Simulation summary

HSE06 predicts that tetragonal Ca$_{2}$ScO$_{3}$Cl [P4/nmm, #129] (at the lattice parameters of Sr$_{2}$ScO$_{3}$Cl) has a theoretical band gap of 5.28 eV.
LAK predicts that orthorhombic Ba$_{2}$AuCu [Amm2, #38] has a theoretical band gap of 0.00 eV.
HSE06+D3 predicts that monoclinic I$_{2}$Br [C2, #5] (under uniaxial strain of +1% in the [010] direction) (remark: doubtful: it relaxed to a cell whose proportions differ from the given one's by over 8%) has a theoretical band gap of 2.25 eV.
PBEsol+D3+SOC predicts that trigonal MgZnSe$_{2}$ [P3m1, #156] (-3% [0001] uniaxial strain, lateral dimensions fixed) has a theoretical band gap of 1.45 eV.
r²SCAN predicts that tetragonal HfZn [P4/nmm, #129] has a theoretical band gap of 0.00 eV.
PBEsol gives hexagonal Si$_{3}$Sb$_{4}$ [P6$_{3}$/m, #176] a theoretical band gap of 0.00 eV.
HISS gives Cl4 In1 K2 Rb1 [No. 10] (-1.5% biaxial strain parallel to (001)) a theoretical band gap of 4.58 eV.
AM05 gives orthorhombic Cs$_{3}$Li$_{2}$I$_{5}$ [Imm2, #44] (remark: doubtful: it relaxed to a cell whose proportions differ from the given one's by over 8%) a theoretical band gap of 3.80 eV.
Experimentally, AgAlTe2 (I-42d) has a band gap of 2.27 eV (chalcopyrite, direct). MS2 gives chalcopyrite AgAlTe$_{2}$ a theoretical band gap of 1.57 eV.
When BeTe (F-43m) is measured, the band gap is 2.8 eV (indirect). r2SCAN+rVV10 gives BeTe [P-3m1] a theoretical band gap of 2.23 eV.
Measurements on ZnS (zincblende, F-43m) find a band gap of 3.8 eV (direct). HSEsol gives 10H-ZnS a theoretical band gap of 3.25 eV.
HSE06 gives orthorhombic HgZn$_{2}$S$_{3}$ [Imm2, #44] a theoretical band gap of 2.05 eV.
MN15-L predicts that InSbTeO6 [P312] has a theoretical band gap of 1.60 eV.
HSE12s predicts that tetragonal Rb$_{2}$PdF$_{5}$ [P4/mmm, #123] (at 7.5 GPa) has a theoretical band gap of 0.00 eV.
HSE06 predicts that Ti4AlSiN2 [P-6m2] has a theoretical band gap of 0.00 eV.
PBEsol gives NaAsSe3 [C2/m] a theoretical band gap of 0.43 eV.
WC gives monoclinic YHOSe [P2$_{1}$/m, #11] a theoretical band gap of 2.03 eV.
MS-PBEl gives rhombohedral Nb$_{2}$GaC [R$\bar{3}$m, #166] a theoretical band gap of 0.00 eV.
In the lab, Al0.8In0.2N (alloy, P63mc) shows a band gap of 4.24 eV (film, along c, 300 K, spectroscopic ellipsometry). PBEsol predicts that orthorhombic InAl$_{4}$N$_{5}$ [Imm2, #44] has a theoretical band gap of 2.14 eV.
HISS+SOC gives RbKInF5 [Pmmm] a theoretical band gap of 7.89 eV.
HSE06 predicts that tetragonal BaAu$_{2}$O$_{4}$ [I4$_{1}$/a, #88] (+2.4% [001] uniaxial strain, lateral dimensions fixed) has a theoretical band gap of 2.93 eV.
HSE06 gives tetragonal WMoPt$_{2}$ [P4/mmm, #123] (at the lattice parameters of WMoRh$_{2}$) a theoretical band gap of 0.00 eV.
HISS predicts that Cd3Zn2STe4 [Cm] has a theoretical band gap of 1.99 eV.
r²SCAN gives V2B3 [Cmcm] (+2% biaxial strain in the (001) plane, other dimensions held) a theoretical band gap of 0.00 eV.